Simulation summary

crystal & space group & system & theory & remark & result & experimental value \\
\hline
Ti4AsSb2Bi & P2/m & - & HSE06 & doubtful: it includes the strain energy of another functional's geometry & enthalpy of formation -0.4 eV/atom & - \\
SrZrO3 & Cmcm & - & HSE06 & - & mean atomic volume 14 Å³/atom & SrZrO3 (Pnma): volume = 13.79 Å³/atom (diffraction) \\
LaAlS3 & R-3c & +1.5% uniaxial strain along [1-100] & MN15 & doubtful: the cells may differ in a second way, such as a distortion that only some of them made, so their differences needn't come from the stated change & calculated electronic band gap 4.1 eV & - \\
wolframite-type gallium tantalate & - & (010) in-plane biaxial strain of -2% & AM05 & - & calculated lowest direct bandgap 3.693 eV & - \\
TiAlN2 & Cm & - & PBEsol & - & calculated electronic band gap 0.0 eV & - \\
tilasite (CaMgAsO4F) & - & - & HSE06 & - & calculated electronic band gap 6.2 eV & - \\
Cd3MgS2Se2 & R-3m & - & MACE-MPA-0 (machine-learned potential) & - & B_0 65 GPa & - \\
Ta6W5Nb & Immm & - & r2SCAN & - & longest Nb bond length in the first coordination shell 2.826 Å & - \\
GaAl4BP6 & Cm & uniaxial [010] strain of +2% & MACE-MPA-0 (machine-learned potential) & - & E_strain 2.637 meV atom⁻¹; applied uniaxial stress (σ > 0 for tension) 2.162 GPa & - \\
CaPt2ZnGa & P4/nmm & - & HSE06 & without LO-TO splitting & highest phonon wavenumber at q = 0 (without LO–TO splitting) 254 1/cm & - \\
SrPbLa2CoTe2O12 & R3 & constrained to the BaSrLa2CoTe2O12 lattice & r²SCAN+rVV10 & - & calculated electronic band gap 1.6 eV & - \\
C5H5BrClN & Pca2_1 & - & HSE06+D3(BJ) & - & conduction-band effective mass 3.37 m_0 & - \\
Ti4NbMoNi2 & P4/mmm & - & PBEsol & without LO-TO splitting & highest phonon wavenumber at q = 0 (without LO–TO splitting) 289 1/cm & - \\
TaSn2S6 & R-3 & - & HSE06 & - & near-Fermi-level density of states (DOS, window half-width ≈ 0.2 eV) 0.190 states/eV per atom & - \\
HIrS2 & Pmn21 & - & r²SCAN+D3(BJ) & - & theoretical density 6.794 g/cm³; mean nearest-neighbour distance 1.853 Å; unit-cell edge length a 3.590 Å; lattice parameter b 7.599 Å; cell parameter along the c axis 4.612 Å; average Ir-site bond length (6 nearest neighbors) 2.377 Å & - \\
SrMn2N3 & Cmcm & - & TM & - & calculated electronic band gap 0.0 eV & - \\
C14H22CuN4 & P-1 & at a pressure of 0.5 GPa & optB88-vdW+U & - & highest spin moment of any atom 0.585 Bohr magnetons & - \\
niobium digermanide (NbGe2) & I4/mmm & (001)-plane biaxial strain: +1.5%, cell clamped out of plane & PBEsol & - & near-Fermi-level density of states (DOS, window half-width ≈ 0.2 eV) 0.324 states/eV per atom; ⟨v_F⟩ 6.771 10⁵ m/s; E_strain 7.871 meV atom⁻¹; mean in-plane stress (negative in compression) 5.287 GPa & - \\
Pt7In & Fm-3m & - & HISS & doubtful & near-Fermi-level density of states (DOS, window half-width ≈ 0.2 eV) 0.782 states/eV per atom & - \\
InSiO3 & P-31m & uniaxial [1-100] strain of -3% & evGW0@r²SCAN & - & calculated electronic band gap 4.5 eV & - \\
WNi4Al & F-43m & - & r2SCAN & doubtful & isotropic Poisson ratio (VRH) 0.320; polycrystalline longitudinal elastic wave velocity v_l 5.936 km s⁻¹; speed of sound (shear waves, polycrystal) 3.053 km s⁻¹; θ_D from elastic constants 446.8 K & - \\
TaW2Ge & Ama2 & - & PBEsol & - & enthalpy of formation -0.1 eV/atom & - \\
CaNiCl6 & R-3 & - & HSE12s & - & calculated electronic band gap 2.0 eV & - \\
MgIr2Sn2 & P4/nmm & - & r2SCAN & doubtful & near-Fermi-level density of states (DOS, window half-width ≈ 0.2 eV) 0.293 states/eV per atom & - \\
TaCoNiAl5 & Pmm2 & - & r2SCAN & - & near-Fermi-level density of states (DOS, window half-width ≈ 0.2 eV) 0.440 states/eV per atom; G_VRH 87.02 GPa; Hill-averaged Young's modulus 219.1 GPa; isotropic Poisson ratio (VRH) 0.259; polycrystalline longitudinal elastic wave velocity v_l 6.404 km s⁻¹; speed of sound (shear waves, polycrystal) 3.654 km s⁻¹ & - \\
ordered Mg0.5Hg0.5Te & C2/c & - & optB88-vdW & - & calculated electronic band gap 0.9 eV & - \\
Ti8LiPdZn2 & I4/mmm & - & r2SCAN & - & near-Fermi-level density of states (DOS, window half-width ≈ 0.4 eV) 0.782 states/eV per atom & - \\
BaIrPtO6 & P312 & (0001) in-plane biaxial strain of +0.5% & LDA & doubtful & E_strain 0.579 meV atom⁻¹; mean in-plane stress (negative in compression) 1.245 GPa & - \\
gold trichloride (AuCl3) & P2_1/c & at a pressure of 2 GPa & r²SCAN+D3(BJ) & - & mean atomic volume 23 Å³/atom & AuCl3 (P21/c) at ambient pressure: volume = 26.81 Å³/atom (diffraction) \\
Mg3Bi2S2Cl8 & C2/m & - & SevenNet-l3i5+D3(BJ) (machine-learned potential) & without LO-TO splitting & highest phonon wavenumber at q = 0 (without LO–TO splitting) 463 1/cm & - \\
Nb2FeNi9 & P4/mmm & - & MACE-MPA-0 (machine-learned potential) & - & lowest optical-branch frequency at the BZ center (negative for an imaginary mode) 96.97 1/cm & - \\
HNiOCl & Cm & up-up-down magnetic order & HSE06 & - & net spin moment 0.2 μB/atom & - \\